Computed values

At the BEEF-vdW level, WNb3C4 (P-6m2) shows a N(E) within ~0.2 eV of EF of 0.749 states/eV per atom.
According to GGA-PBEsol, trigonal Zn4Ca4S5Se3 (P3m1) has a lowest q = 0 optical phonon frequency ν_opt (minus sign if imaginary) of -34.32 cm^-1.
At the r²SCAN level, Be2SeTe (I-42d) shows an a of 5.413 Å, a lattice constant c of 10.81 Å, a calculated density of 4.709 g/cm3, an average nearest-neighbour interatomic distance of 2.303 Å, a smallest first-neighbour distance of tellurium of 2.433 Å and a maximum first-shell Te–neighbour separation r_max of 2.433 Å.
According to MACE-MPA-0 (machine-learned potential), tetragonal La3O4Br (P4/mmm) has a mean atomic volume of 20 Å3/atom.
At the GGA-PBEsol level, Ca2GeP2 (Cmc21) shows a mean atomic volume of 22 Å3/atom.
At the r²SCAN level, NaAgYInI6 (R3) (+2% biaxial strain in the (0001) plane) shows a lowest q = 0 optical phonon frequency ν_opt (minus sign if imaginary) of 27.64 cm^-1.
According to PET-OMat-S (machine-learned potential), SrMgAu2 (P4/mmm) has an isotropic shear modulus μ (Hill approximation) of 18.36 GPa, a Young's modulus E in the Hill approximation of 49.38 GPa, a C11 of 65.34 GPa, a C12 of 46.85 GPa, a C13 of 39.58 GPa and a C33 of 99.21 GPa.
At the MACE-MPA-0+D3(BJ) (machine-learned potential) level, Ba2Ca2Zn2Bi3As (Cm) shows a shear sound speed (polycrystalline) of 1.635 km s⁻¹ and an elastic Debye temperature θD of 173.8 K.
According to HSE, tetragonal Sn2CuSrSi (I4mm) has an incompressibility of 61 GPa.
According to SCAN, tetragonal HfY2LaO (P4/mmm) has a mean atomic volume of 23 Å3/atom.
According to GGA-PBEsol, monoclinic AlNbO4 (aluminum niobate) (C2/c) (remark: doubtful) has an electron effective mass m* of 1.73 m_e.
According to HSE, rhombohedral HfCdN2 (R-3m) (remark: doubtful) has a harmonic mean of the directional hole effective masses of 0.559 m_e.
According to HSE, Ni2In-type magnesium stannide (P63/mmc) has a calculated VBM–CBM gap of 0.0 eV. In the lab, Mg2Sn (antifluorite, Fm-3m) shows a band gap of 0.21 eV (298 K).
According to PBEsol+DMFT, orthorhombic Al2Ru (Fddd) ((001) in-plane biaxial strain of -3%) has a calculated VBM–CBM gap of 0.0 eV. In experiments on unstrained Al2Ru (Fddd), the band gap is 0.3 eV (polycrystal, 95% dense, Arrhenius fit of resistivity above 500 K).
According to HSE, TaGeSi (Fdd2) has a mean atomic volume of 15 Å3/atom.
At the r²SCAN level, rhombohedral Sn2CGe (R3m) shows a lowest q = 0 optical phonon frequency ν_opt (minus sign if imaginary) of 40.91 cm^-1.
At the HISS level, cubic MgCoRuTa (F-43m) (remark: doubtful) shows a calculated Eg (direct) of 0.603 eV.
At the r²SCAN-L level, orthorhombic ZnRh2Mo (Pmmm) shows a formation enthalpy of -0.2 eV per atom.
At the HISS level, D019 Mn3Ge (uniaxial strain ε = -2.25% along [0001]) shows a net magnetization of 3.3 μB per atom. Experimentally, unstrained Mn3Ge (D0_22, I4/mmm) has a saturation moment per atom of 0.23 μB (298 K, composition Mn3.4Ge).
According to PET-OMAD-S (machine-learned potential), GePb4C4Sn (I-4) has a formation enthalpy of 1.2 eV per atom.
At the HSE level, trigonal Al2ScN3 (P3m1) (P = 12 GPa) shows a calculated VBM–CBM gap of 4.2 eV.
According to GGA-PBEsol, tetragonal AlNi4Ta2Ge5 (I4/mmm) (remark: doubtful: the cell and its end members may not have kept one structure) has an enthalpy of mixing ΔH_mix from the P4/mmm end members TaNi2Al3 and TaNi2Ge3 of -15.95 meV atom⁻¹.
At the HISS level, orthorhombic PtLa2Ge (Amm2) (remark: without LO-TO splitting) shows a top zone-centre optical mode of 153 cm^-1.
According to PBEsol+DMFT, tetragonal TiGeO4 (I41/a) has a largest paramagnetic-state d-shell local moment at long times of 0.000 Bohr magnetons and a maximum instantaneous local moment of a d shell of 1.156 Bohr magnetons.
At the SevenNet-l3i5 (machine-learned potential) level, cubic Sn8PtIr3 (Pm-3m) shows a polycrystalline longitudinal sound velocity of 3.437 km s⁻¹, a shear sound speed (polycrystalline) of 1.249 km s⁻¹ and an elastic Debye temperature θD of 149.6 K.
According to GGA-PBEsol, ZrWSn2Se4S4 (P-1) (remark: doubtful: the cell and its end members may not have kept one structure) has an enthalpy of mixing ΔH_mix from the C2/m end members ZrWSn2S8 and ZrWSn2Se8 of -2.615 meV atom⁻¹.
According to GGA-PBEsol, Zr4AuGe (I422) has a formation enthalpy of -0.6 eV per atom.
According to DFT-LDA, monoclinic ScBrI2 (C2/m) (remark: without LO-TO splitting) has a top zone-centre optical mode of 275 cm^-1.
At the DFT-LDA level, monoclinic ZnB2O4 (zinc metaborate) (C2/c) shows an electron effective mass m* of 0.58 m_e.
According to MACE-MPA-0 (machine-learned potential), tetragonal ZnCaPN (P4/nmm) has a formation enthalpy of -0.7 eV per atom.
According to PBE0+SOC, Ba4BiTe2I (I4/mmm) has a calculated Eg (direct) of 1.228 eV.
At the r²SCAN level, orthorhombic SnPb4S3Se2 (Imm2) shows a maximum first-shell Se–neighbour separation r_max of 3.085 Å.